DFT results

barium silver arsenide (BaAgAs) (space group #194)
functional: DD-RSH-CAM with spin-orbit coupling
calculated VBM–CBM gap: 0.64 eV

rubidium lanthanum hafnium oxide (RbLaHf2O6) (space group #38)
functional: HSEsol
calculated VBM–CBM gap: 4.98 eV

F6GeRb2 (space group #164)
functional: HSE
calculated VBM–CBM gap: 8.81 eV

barium copper selenide (BaCu2Se2) (space group #139)
functional: HSE
calculated VBM–CBM gap: 1.26 eV
measured: BaCu2Se2 (Pnma): band gap 1.8 eV (powder, 295 K, diffuse reflectance)

BeN2Si (space group #9)
functional: r²SCAN
calculated VBM–CBM gap: 5.02 eV

strontium beryllium carbide (SrBeC4) (space group #155)
functional: HSE
calculated VBM–CBM gap: 4.52 eV

Li-Zr-Ir-Sn compound LiZrIrSn (space group #216)
functional: HSE
calculated VBM–CBM gap: 2.18 eV

CoFe2F6 (space group P42/mnm)
functional: r2SCAN+U
calculated VBM–CBM gap: 2.66 eV